According to r²SCAN, at 300 K with vibrations, Al2YC2 (space group No. 164) has an equilibrium volume at room temperature (r2SCAN + phonons) of 12.94 A^3/atom.
According to r²SCAN, at 300 K with vibrations, SrSiF6 (strontium hexafluorosilicate) (space group No. 166) has an equilibrium volume at room temperature (r2SCAN + phonons) of 11.92 A^3/atom.
Experiment gives CdAl2S4 (I-4) a volume of 22.82 Å³/atom (diffraction). At the r²SCAN, at 300 K with vibrations level, defect chalcopyrite cadmium thioaluminate (space group No. 82) shows an equilibrium volume at room temperature (r2SCAN + phonons) of 22.93 A^3/atom.
According to r²SCAN, at 300 K with vibrations, NbB2 (space group R-3m) has an equilibrium volume at room temperature (r2SCAN + phonons) of 9.76 A^3/atom.
At the r²SCAN, at 300 K with vibrations level, Nb2BN (space group No. 63) shows an equilibrium volume at room temperature (r2SCAN + phonons) of 11.14 A^3/atom.
At the r²SCAN, at 300 K with vibrations level, Ru4LaP12 (space group No. 204) shows an equilibrium volume at room temperature (r2SCAN + phonons) of 15.67 A^3/atom.
At the r²SCAN, at 300 K with vibrations level, PbPdHo (space group No. 189) shows an equilibrium volume at room temperature (r2SCAN + phonons) of 22.53 A^3/atom.
According to r²SCAN, at 300 K with vibrations, Ir3Zr5N (space group No. 193) has an equilibrium volume at room temperature (r2SCAN + phonons) of 17.30 A^3/atom.
According to r²SCAN, at 300 K with vibrations, Mg2KCsF6 (space group No. 123) has an equilibrium volume at room temperature (r2SCAN + phonons) of 14.01 A^3/atom.
In the lab, TiC (Fm-3m) shows a volume of 10.13 Å³/atom (diffraction). At the r²SCAN, at 300 K with vibrations level, cubic titanium carbide shows an equilibrium volume at room temperature (r2SCAN + phonons) of 10.23 A^3/atom.
When LaS (Fm-3m) is measured, the volume is 24.24 Å³/atom (diffraction). At the r²SCAN, at 300 K with vibrations level, rock-salt LaS (space group Fm-3m) shows an equilibrium volume at room temperature (r2SCAN + phonons) of 25.78 A^3/atom.
At the r²SCAN, at 300 K with vibrations level, BeNbB (space group No. 109) shows an equilibrium volume at room temperature (r2SCAN + phonons) of 10.16 A^3/atom.
At the r²SCAN, at 300 K with vibrations level, NbTaBaO6 (space group No. 26) shows an equilibrium volume at room temperature (r2SCAN + phonons) of 14.00 A^3/atom.
In the lab, ZrC (Fm-3m) shows a volume of 12.98 Å³/atom (298 K, diffraction). According to r²SCAN, at 300 K with vibrations, rock-salt ZrC (space group Fm-3m) has an equilibrium volume at room temperature (r2SCAN + phonons) of 13.18 A^3/atom.
At the r²SCAN, at 300 K with vibrations level, B3 beryllium sulfide shows an equilibrium volume at room temperature (r2SCAN + phonons) of 14.61 A^3/atom.
At the r²SCAN, at 300 K with vibrations level, Li6NdB3O9 (space group No. 14) shows an equilibrium volume at room temperature (r2SCAN + phonons) of 10.52 A^3/atom.
According to r²SCAN, at 300 K with vibrations, GaBeCo4Si2 (space group No. 123) has an equilibrium volume at room temperature (r2SCAN + phonons) of 10.38 A^3/atom.
At the r²SCAN, at 300 K with vibrations level, Na2Sr2PbO5 (space group P-1) shows an equilibrium volume at room temperature (r2SCAN + phonons) of 15.03 A^3/atom.
According to r²SCAN+rVV10, at 300 K with vibrations, AgKTe (space group No. 129) has an equilibrium volume at room temperature (r2SCAN + phonons) of 30.58 A^3/atom.
According to r²SCAN, at 300 K with vibrations, NbCs2SbO6 (space group No. 11) has an equilibrium volume at room temperature (r2SCAN + phonons) of 20.63 A^3/atom.
At the r²SCAN, at 300 K with vibrations level, wurtzite AlP (space group P63mc) shows an equilibrium volume at room temperature (r2SCAN + phonons) of 20.69 A^3/atom.
According to r²SCAN, at 300 K with vibrations, NdLi5B16O28 (space group No. 1) has an equilibrium volume at room temperature (r2SCAN + phonons) of 9.67 A^3/atom.
Experiment gives NbH2 (Fm-3m) a volume of 7.92 Å³/atom (diffraction). According to r²SCAN, at 300 K with vibrations, fluorite-type NbH2 (space group Fm-3m) has an equilibrium volume at room temperature (r2SCAN + phonons) of 8.04 A^3/atom.
According to r²SCAN, at 300 K with vibrations, Heusler SnTiRu2 (space group No. 225) has an equilibrium volume at room temperature (r2SCAN + phonons) of 15.39 A^3/atom.